First-principles data

* TiYSbO6 [#149]: r2SCAN shifted to the HSE06 gap RI (long-wavelength limit) 2.00, high-frequency dielectric constant 4.00, refractive index at a wavelength of 589 nm 2.05, Δn (long-wavelength limit) 0.096, refractive-index anisotropy at 589 nm 0.104, Abbe's number 31
* Tl2GeBr4 [#12]: r2SCAN+rVV10 electron effective mass along the b axis 0.21 mₑ, effective mass of electrons at an angle of 4° to the normal of the (100) plane 0.29 mₑ, effective mass of electrons at an angle of 4° to the crystallographic c axis 0.61 mₑ
* Rb2KAs2Cl9 [P321]: r2SCAN+rVV10 effective mass of electrons in the (001) plane 0.56 mₑ, c-axis electron effective mass 0.52 mₑ
* Y3Cu4Sn4 [Immm]: r2SCAN CIE 1976 lightness 75, color coordinate a* -2, CIE b* -1, CIE 1976 a,b chroma 2
* C4H5N2SCl [Cmcm]: r2SCAN+rVV10 mean atomic volume 12.6 Å³ per atom; vs measured: volume 13.02 Å³/atom (295 K, diffraction)
* GaPbAg2F8 [#10]: r2SCAN largest magnetic moment from the spin density integrated over an atomic sphere 0.32 μ_B
* SiBiP [Cc]: r2SCAN+rVV10 elastic stiffness constant C46 -16.5 GPa
* NdMnSbO [P4/nmm]: r2SCAN mean atomic volume 20.9 Å³ per atom
* CuRbCl4 [#14]: r2SCAN+rVV10 ΔE_f -1.21 eV per atom
* Au3Pt [#12]: r2SCAN elastic stiffness constant C11 228 GPa, elastic stiffness constant C12 162 GPa, elastic stiffness constant C13 153 GPa, elastic stiffness constant C22 194 GPa, elastic stiffness constant C23 175 GPa, elastic stiffness constant C33 213 GPa
* Al2GaAu3 [#11]: r2SCAN elastic stiffness constant C46 0.5 GPa
* CsNa5Te3 [Cmcm]: r2SCAN+rVV10 5p-projected electron count per Cs site in the occupied bands 6.0, occupied Cs 5p band centre relative to the VBM -8.23 eV, 5s-projected electron count per Te site in the occupied bands 1.8, occupied Te 5s band centre relative to the VBM -9.33 eV, 5p-projected electron count per Te site in the occupied bands 5.3, occupied Te 5p band centre relative to the VBM -0.79 eV